First-principles data

SrZnO2 in Pnma, (010) surface, 8.3 Å film | r2SCAN+D4 | calculated energy band gap: 2.01 eV; vs experimental value: SrZnO2 (Pnma): band gap 3.95 eV (nanostructure, optical absorption edge)
Al8Ir5Pt2Rh in Fmmm | LDA | calculated energy band gap: 0.00 eV
ordered Mo0.25W0.75SSe in Pm | HSE06+D3 | calculated energy band gap: 1.53 eV
AgBa5 in P4/mmm, (110) slab, 8.8 Å film | r2SCAN+SOC | calculated energy band gap: 0.00 eV
GeO8SrV2 in C2/m, (100) slab, 12.6 Å film | LDA | calculated energy band gap: 1.25 eV
BiSb5Se6Te3 in Cm, two-dimensional (2D) nanosheet, 2 layers | rMS-RPBEl | calculated energy band gap: 0.64 eV
IrKS2 in R-3m, (11-20) slab, 5.6 Å film | HSE06 | calculated energy band gap: 0.00 eV
Cu4NiPt5 in P4/mmm, (110) slab, 7.7 Å film | PBEsol | calculated energy band gap: 0.00 eV